First-principles data

| Crystal | Space group | System | Functional | Theoretical direct band gap [eV] | measured |
|---|---|---|---|---|---|
| hexagonal diamond Si | P6_3/mmc | under +0.75% shear between [1-100] and [11-20] | GGA-PBE | 1.012 | unstrained Si (phase not stated): smallest direct gap = 3.4 eV (4 K) |
| half-Heusler HfPtGe | - | - | GGA-PBE | 1.337 | - |
| Cu3TaTe4 | P-43m | - | LDA | 1.547 | - |
| wurtzite ZnTe | P6_3mc | - | HSE | 2.327 | ZnTe (P63mc): band gap = 2.3 eV (nanostructure, micro-photoluminescence of single nanowires at room temperature) |
| ordered Mg0.5Zn0.5O | P3m1 | +1.5% isotropic strain within the (0001) plane | GLLB-SC | 3.939 | Mg0.5Zn0.5O (alloy, P63mc): band gap = 4.5 eV (film) |
| BeZnS2 | R3m | +1.5% strain along the [0001] axis, no transverse cell relaxation | HSE06@PBE | 4.383 | - |
| cooperite (PtS) | - | pressure: 8 GPa | PBE+SOC | 0.437 | PtS (P42/mmc) at ambient pressure: band gap = 0.64 eV (thermal gap) |
| KNa2Sb | Fm-3m | pressure: 1.5 GPa | GW (G₀W₀@PBE) | 1.954 | KNa2Sb (Fm-3m) at ambient pressure: band gap = 1.0 eV |